Calculated properties

Within MS2, a NaScSTe(11-20) slab (R3m, No. 160) (6.0 Å film) is found to have an electron affinity (EA) of 3.5 eV. The (11-20) surface of K2ClBr (R-3m) (6.6 Å film) was studied in DFT-PBE, where its electron affinity (EA) equals 1.7 eV. A 2D sheet of Sn3Se5S (R3, No. 146) (1 layer) was studied in r²SCAN+D3(BJ) (remark: doubtful), where its electron affinity (EA) equals 5.3 eV. A sheet of CdCl2-type CdBr2 (R-3m) (1 layer) was studied in DFT-HSE06, where its electron affinity (EA) equals 3.5 eV. an YAlO3(11-20) slab (R-3c, No. 167) (10.6 Å film) was studied in DFT-PBEsol, where its electron affinity (EA) equals 2.5 eV. a tetragonal scheelite BiVO4(001) slab (11.6 Å film) was studied in DFT-PBE, where its electron affinity (EA) equals 5.1 eV. Within DFT-PBE, a sheet of Sc4SeTe2S3 (remark: doubtful) is found to have an electron affinity (EA) of 4.7 eV. a vacancy-ordered double perovskite Cs2TeCl6(111) slab (12.1 Å film) was studied in DFT-PBEsol, where its electron affinity (EA) equals 3.4 eV. a MgZnO2(11-20) slab (R-3m, No. 166) (6.1 Å film) was studied in DFT-PBE, where its electron affinity (EA) equals 4.1 eV. a Ge3Si2C(100) slab (Imm2, No. 44) (3.6 Å film) was studied in DFT-r2SCAN, where its electron affinity (EA) equals 4.2 eV. Within DFT-PBE, an AlB2P3(110) slab (Cmc21, No. 36) (15.5 Å film) is found to have an electron affinity (EA) of 4.1 eV. Within HSEsol, a 2D sheet of Bi2Sb2Se3Te3 (Pm, No. 6) (1 layer) (remark: doubtful) is found to have an electron affinity (EA) of 4.8 eV. Within rev-vdW-DF2, a 2D sheet of orthorhombic GeSe (4 layers) is found to have an electron affinity (EA) of 3.9 eV. In experiments on GeSe (Pnma), the electron affinity is 4.27 eV (ionisation energy less the band gap). Within DFT-PBE, the (111) surface of Ca2OsH6 (Fm-3m) (16.5 Å film) is found to have an electron affinity (EA) of 1.2 eV. Within DFT (LDA), a 2D sheet of WSTe (R3m, No. 160) (1 layer) (remark: doubtful) is found to have an electron affinity (EA) of 4.6 eV. Within DFT-HSE06, a Ga2AlSbAs2(11-20) slab (P3m1, No. 156) (8.2 Å film) is found to have an electron affinity (EA) of 3.9 eV. A 2D sheet of I-Cu2WS4 (4 layers) was studied in rev-vdW-DF2, where its electron affinity (EA) equals 4.4 eV. a HfTiO4(010) slab (P21212, No. 18) (10.1 Å film) was studied in vdW-DF-cx, where its electron affinity (EA) equals 3.8 eV. Within PBE+D3(BJ), a 2D sheet of Cu2WS2Se2 (P2, No. 3) (1 layer) is found to have an electron affinity (EA) of 3.9 eV. A sheet of r-BN (R3m) (1 layer) was studied in DFT-PBEsol, where its electron affinity (EA) equals 1.3 eV. Measurements on BN (cubic, F-43m) find an electron affinity of -0.3 eV. a PbTe(110) slab (Fm-3m, No. 225) (4.5 Å film) was studied in r²SCAN+rVV10, where its electron affinity (EA) equals 3.5 eV. Measurements on PbTe (Fm-3m) find an electron affinity of 4.6 eV (photoemission). Within DFT-r2SCAN, a MgZn3O4(11-20) slab (R-3m, No. 166) (6.1 Å film) is found to have an electron affinity (EA) of 4.3 eV. a CdZn4S4Se(11-20) slab (R3m, No. 160) (3.9 Å film) was studied in DFT-PBE, where its electron affinity (EA) equals 3.5 eV. Within DFT-PBEsol, the (100) surface of alpha-cristobalite SiO2 (P43212) (10.1 Å film) is found to have an electron affinity (EA) of 4.5 eV. In the lab, SiO2 (amorphous) shows an electron affinity of 0.9 eV (298 K). A 2D sheet of HfSe2 (under -0.8% of biaxial strain in its plane) was studied in DFT-PBE, where its electron affinity (EA) equals 5.0 eV. The (11-20) surface of Cs6O2ICl (P-6m2) (8.1 Å film) was studied in SCAN, where its electron affinity (EA) equals 0.7 eV. a chalcopyrite MgSnP2(110) slab (8.4 Å film) was studied in DFT-PBE, where its electron affinity (EA) equals 4.3 eV. Within PBEsol+D3(BJ), a 2D sheet of 4H-SnS2 (P63mc, No. 186) (1 layer) is found to have an electron affinity (EA) of 5.3 eV. Experimentally, SnS2 (P-3m1) has an electron affinity of 4.2 eV. Within BLYP, a theta-Al2O3(001) slab (C2/m, No. 12) (22.0 Å film) is found to have an electron affinity (EA) of 3.5 eV. Experiment gives Al2O3 (amorphous) an electron affinity of 3 eV. a CoP2(010) slab (P21/c, No. 14) (11.1 Å film) was studied in DFT-r2SCAN, where its electron affinity (EA) equals 5.1 eV. Within DFT-PBEsol, a chalcopyrite AgGaS2(110) slab (I-42d, No. 122) (10.0 Å film) is found to have an electron affinity (EA) of 4.3 eV. Within DFT-PBE, a 2D sheet of GeBiSbTe4 (Pm, No. 6) (1 layer) (remark: doubtful) is found to have an electron affinity (EA) of 4.6 eV.